Simulation summary

1. BaMnO3 (P63mc): PBE0 computed least direct gap 4.74 eV
2. fluorapatite (Ca5(PO4)3F): revPBE volume 13.3 Å³/atom [experiment: volume 12.47 Å³/atom (diffraction)]
3. beta-MgMoO4 (C2/m): MS2 lattice constant a 10.277 Å, lattice constant b 9.270 Å, lattice constant c 7.034 Å, cell angle β 107.06 degrees
4. C14 TiCr2 (P63/mmc): HSEsol spin moment of Ti 0.27 μB, spin moment of Cr 1.56 μB
5. LiN3 (C2/m): r²SCAN+D3 lattice constant a 5.488 Å, lattice constant b 3.268 Å, lattice constant c 4.827 Å, cell angle β 104.59 degrees [experiment: a = 5.627, b = 3.319, c = 4.979 Å (on the paper's own axes)]
6. RbSn2Br5 (I4/mcm): r²SCAN0 volume 33.7 Å³/atom
7. rhombohedral B4C: MS2 longitudinal speed of sound 14.1 km/s, transverse speed of sound 8.74 km/s, Debye temperature 1472 K [experiment: longitudinal speed of sound 14.08 km/s (ceramic, average over several tests, plate impact tests), transverse speed of sound 8.74 km/s (ceramic, density 2.51 g/cm3), Debye temperature 1300 K (rhombohedral)]
8. zinc-blende CuCl: r²SCANh formation energy -0.65 eV/atom [experiment: formation enthalpy -137.2 kJ/mol]